Calculated properties

Fe2Pt3Pd7 in C2/m, on the lattice of Fe2Pt3Ni7
functional: r²SCAN
net moment: 0.78 μB per atom

sodium manganese bismuth oxide (Na₃Mn₂BiO₆) in C2/m, monoclinic, pressure: 5 GPa
functional: PBE0-1/3
net moment: 0.00 μB per atom

FeCo4Pt in P6/mmm, +3% shear strain between [0001] and [11-20]
functional: r²SCAN
net moment: 1.80 μB per atom

C₈H₂₀AsLiO₄ in C2/c, monoclinic, pressure: 12 GPa
functional: HSE06+D3(BJ)
net moment: 0.06 μB per atom

intermetallic CrZn₃ in I4/mmm, tetragonal, magnetic moments reversed on every other (100) plane
functional: GGA-PBEsol
net moment: 0.00 μB per atom

intermetallic Pt₂PdCo₃ in P3m1, trigonal
functional: r²SCAN
net moment: 1.14 μB per atom

intermetallic Ti₃PtAu₂ in P4/mmm, tetragonal
functional: r²SCAN
net moment: 0.48 μB per atom

Li₂MnSiSe₄ in I4̄2m, tetragonal, under biaxial strain of +0.75% in the (001) plane
functional: GGA-PBEsol
net moment: 0.62 μB per atom

manganese sulfide (MnS) in P6₃mc, hexagonal, constrained to the MgS lattice
functional: HSE
net moment: 2.50 μB per atom

K₂MnCl₄Br₂ in I4/mmm, tetragonal, +2.4% [001] uniaxial strain
functional: LDA
net moment: 0.33 μB per atom

tungsten manganese arsenide (WMnAs) in P4/nmm, tetragonal
functional: LDA
remark: not the ground state
net moment: 0.82 μB per atom

UAsTe in I4/mmm, tetragonal
functional: PBEsol+SOC
remark: doubtful
net moment: 0.48 μB per atom
observed: saturation moment per atom = 0.43 μB (magnetization)

Li3PrBi2 in P-3m1
functional: LDA
net moment: 0.37 μB per atom

calcium cobalt antimonide (CaCoSb₂) in P4/nmm, tetragonal, pressure: 6 GPa
functional: OFR2
net moment: 0.14 μB per atom

intermetallic MnFe₃PtCo in Pmm2, orthorhombic
functional: TM
remark: doubtful
net moment: 1.03 μB per atom

YCrO3 in Pnma, +1.6% uniaxial strain along [100], other dimensions held
functional: vdW-DF
remark: not the ground state
net moment: 0.60 μB per atom

SmS2 in P4/nmm
functional: HSE06+D3(BJ)
net moment: 1.68 μB per atom

scandium vanadium tantalum oxide (ScVTa₂O₈) in P2, monoclinic, under biaxial strain of -3% in the (001) plane
functional: GGA-PBEsol
net moment: 0.17 μB per atom

intermetallic TiFe₄Ir in F4̄3m, cubic, UUDD spin arrangement
functional: TM
net moment: 0.00 μB per atom

MoMn3Pd12 in P4/mmm
functional: v2-sregTM
net moment: 0.88 μB per atom

MnS₅F in C2, monoclinic
functional: HSE
net moment: 0.53 μB per atom

Fe2As2O7 in P21/c, on the lattice of Fe2P2O7
functional: HISS
net moment: 0.73 μB per atom

intermetallic RhCo₆Pt in P6̄m2, hexagonal
functional: GGA-PBEsol
net moment: 1.40 μB per atom

CrMn2Br6 in C2/m
functional: HSE
net moment: 1.56 μB per atom

potassium iron selenide (KFeSe₂) in C2/c, monoclinic, under biaxial strain of +1.5% in the (001) plane
functional: GGA-PBEsol
net moment: 0.00 μB per atom

intermetallic Fe₃Pt₂Pd in P4/mmm, tetragonal, parallel spin alignment
functional: HSE
net moment: 1.81 μB per atom

intermetallic Mn₇Ru in Im3̄m, cubic
functional: r²SCAN
net moment: 3.38 μB per atom

Mo6Co7 in R-3m
functional: GGA-PBEsol
net moment: 0.14 μB per atom

niobium cobalt germanide (NbCo₂Ge) in Fm3̄m, cubic
functional: LDA
net moment: 0.35 μB per atom

barium manganese phosphide (BaMnP) in P4/nmm, tetragonal
functional: v2-sregTM
net moment: 0.53 μB per atom

Co3Ni2Cu in P3m1
functional: LDA (VWN)
net moment: 0.99 μB per atom

intermetallic FePtPd₃Ir₃ in Pmm2, orthorhombic
functional: LDA
net moment: 0.42 μB per atom